{"formula": "Hf₃CN₂", "sg": "No. 65", "xc": "PET-OMat-S (machine-learned potential)", "formation energy [eV per atom]": -1.59}
{"formula": "Pb₂HfSnO₆", "sg": "No. 99", "xc": "rSCAN", "formation energy [eV per atom]": -2.29}
{"formula": "SnSi₂Ge₃", "sg": "No. 44", "case": "-1% uniaxial strain parallel to [001]", "xc": "r2SCAN+SOC", "theoretical band gap [eV]": 0.37}
{"formula": "zirconium nitride fluoride (ZrNF)", "sg": "No. 216", "xc": "WC", "volume [Å³ per atom]": 11.5}
{"formula": "pyrite-type PdS2", "sg": "Pa-3", "xc": "HSE06", "theoretical band gap [eV]": 0.00, "experimental value": "PdS2 (Pbca): band gap = 0.7 eV"}
{"formula": "Zn7S4Se3", "sg": "R3m", "case": "R3m order with 29% unlike pairs", "xc": "mBJ", "theoretical smallest direct gap [eV]": 2.825}
{"formula": "trigonal Te", "sg": "P3121", "xc": "PET-OMAD-S (machine-learned potential)", "volume [Å³ per atom]": 31.9, "experimental value": "volume = 33.77 Å³/atom (diffraction)"}
{"formula": "FeCoNi₂B₄", "sg": "No. 6", "xc": "PBE", "lattice constant a [Å]": 3.926, "lattice constant b [Å]": 3.008, "lattice constant c [Å]": 5.370, "density [g/cm³]": 7.211, "mean distance to the nearest neighbour [Å]": 1.958, "β of the conventional cell [°]": 90.04}
{"formula": "zinc germanium dinitride (ZnGeN₂)", "sg": "No. 156", "case": "in the unit cell of ZnSiN₂", "xc": "PBEsol", "remark": "doubtful", "mean distance from the Ge site to its first shell of neighbours [Å]": 1.760}
{"formula": "AuNiO₂", "sg": "No. 194", "case": "-1.5% uniaxial strain parallel to [1-100]", "xc": "LDA", "net magnetic moment [μB per atom]": 0.12}
{"formula": "WMoSe₂Te₂", "sg": "No. 156", "case": "under 3 GPa pressure", "xc": "GLLB-SC", "theoretical smallest direct gap [eV]": 1.485}
{"formula": "Hg₃S₂Se", "sg": "No. 5", "xc": "PBE+D3", "formation energy [eV per atom]": -0.20}
{"formula": "Cr₃Fe₃Ge₂", "sg": "No. 187", "xc": "r2SCAN", "density of states within about 0.2 eV of the Fermi level [states/eV per atom]": 0.638, "spin polarisation near the Fermi level [%]": 14.23, "largest spin moment on one atom [μB]": 2.501}
{"formula": "CrMoN₂", "sg": "No. 164", "case": "ordered, space group P-3m1, 25% unlike pairs", "xc": "PBE", "remark": "doubtful: the cells may differ in a second way, such as a distortion that only some of them made, so their differences needn't come from the stated change", "volume [Å³ per atom]": 9.1}
{"formula": "Al2PAs", "sg": "P3m1", "case": "-2.4% uniaxial strain along [0001]", "xc": "SevenNet-l3i5 (machine-learned potential)", "volume [Å³ per atom]": 21.8}
{"formula": "Fe₃Sn", "sg": "No. 225", "xc": "PBE", "elastic constant C12 [GPa]": 136.2, "elastic constant C44 [GPa]": 90.81, "largest spin moment on one atom [μB]": 2.632, "Poisson's ratio (Hill average)": 0.375, "experimental value": "Fe3Sn (P63/mmc): ordered moment = 2.2 μB (for Fe, saturation magnetisation)"}